{"compound": "Pt4Ca3Ge13", "space_group": "Pm-3n, #223", "method": "r2SCAN meta-GGA", "mass density [g cm⁻³]": 8.16, "decomposition energy (negative if stable) [meV atom⁻¹]": 124, "cohesive energy of the solid [eV atom⁻¹]": 4.37, "DOS(E_F) [per eV per atom]": 0.28}
{"compound": "V5Ag8Na2Rb5O20", "space_group": "I-4, #82", "method": "r²SCAN+rVV10", "formation energy [eV atom⁻¹]": -1.8}
{"compound": "Mg8Si7PoF48", "space_group": "R-3, #148", "method": "r2SCAN meta-GGA", "formation energy [eV atom⁻¹]": -3.5}
{"compound": "PdNiY3", "space_group": "R3, #146", "method": "r2SCAN meta-GGA", "shear modulus G [GPa]": 8, "Young's modulus E [GPa]": 23}
{"compound": "ZnV2O6H2", "space_group": "Pnma, #62", "method": "r²SCAN+U", "shear modulus G [GPa]": 51, "Young's modulus E [GPa]": 132}
{"compound": "ZnIn2SiP4", "space_group": "I-42m", "system": "(110) surface", "method": "r²SCAN+rVV10", "γ_surf [J m⁻²]": 0.9}
{"compound": "Mo2MnMgO8", "space_group": "C2/m, #12", "system": "ion: H, by: interstitial, directions: 1", "method": "r²SCAN+U (on a learned potential's structures, which DFT didn't relax again where its forces were small, with any size correction from that potential's own relaxations)", "migration energy E_m of H_i along the easiest route [eV]": 0.11}
{"compound": "zinc fluorozirconate", "space_group": "R-3, #148", "method": "r2SCAN meta-GGA", "mass density [g cm⁻³]": 3.83, "decomposition energy (negative if stable) [meV atom⁻¹]": 15, "cohesive energy of the solid [eV atom⁻¹]": 5.04}
{"compound": "Th5Al16La8Sr3O48(001) surface", "space_group": "I-42m, #121", "method": "r2SCAN meta-GGA", "γ_surf [J m⁻²]": 1.5}
{"compound": "SiAsS", "space_group": "P2/m, #10", "method": "HSE06+D3", "atomic volume [Å³/atom]": 22}
{"compound": "Sc10C3O8", "space_group": "R-3m", "method": "r2SCAN meta-GGA", "bulk modulus [GPa]": 168}
{"compound": "Sc31AgSe32S16", "space_group": "P1, #1", "method": "r²SCANh", "mass density [g cm⁻³]": 4.07}
{"compound": "Ru2Fe3Si3", "space_group": "P6_3/mcm, #193", "method": "r2SCAN meta-GGA", "atomic volume [Å³/atom]": 13}
{"compound": "LiTa6Nb12C15S6", "space_group": "P-31m", "method": "r2SCAN meta-GGA", "formation energy [eV atom⁻¹]": -0.8}
{"compound": "In", "space_group": "P4132", "method": "r²SCAN+rVV10", "atomic volume [Å³/atom]": 26, "observed": "In (I4/mmm): volume 26.02 Å³/atom (diffraction)"}
{"compound": "CsMo(SO4)2", "space_group": "P-3", "method": "r²SCAN+U", "calculated minimum vertical gap between the valence and conduction bands [eV]": 4.53, "calculated band gap including spin-orbit coupling [eV]": 4.28}
{"compound": "In2TlMo3Nb3B6", "space_group": "Immm, #71", "method": "r²SCAN+rVV10", "net spin moment [μB per atom]": 0.0}
{"compound": "Sr6Mg2As2Te5", "space_group": "R-3m", "method": "r²SCAN+rVV10", "bulk modulus [GPa]": 41}
{"compound": "Mg5Ca3F16", "space_group": "P2/c, #13", "method": "r²SCAN+U, scaled to measurement", "E_em(Mn²⁺) from r²SCAN+U [eV]": 2.24}
{"compound": "LiSi2N3", "space_group": "Cmc2_1, #36", "system": "neutral vacancy on the N sublattice, at the N-rich extreme", "method": "r2SCAN meta-GGA", "energy of formation [eV]": 5.4}
{"compound": "Sr2BaGe3O9", "space_group": "P-1, #2", "method": "r2SCAN meta-GGA", "ε_elec from r2SCAN": 3.08}
{"compound": "ZnGeWO6", "space_group": "P312, #149", "method": "r2SCAN meta-GGA", "mass density [g cm⁻³]": 7.72, "cohesive energy of the solid [eV atom⁻¹]": 5.29}
{"compound": "TiCd14Te16", "space_group": "P-42_1m, #113", "method": "r²SCAN+rVV10", "net spin moment [μB per atom]": 0.0}
{"compound": "HgScAlSiO6", "space_group": "C2", "system": "(100) surface", "method": "r2SCAN meta-GGA", "ionization potential [eV]": 6.7}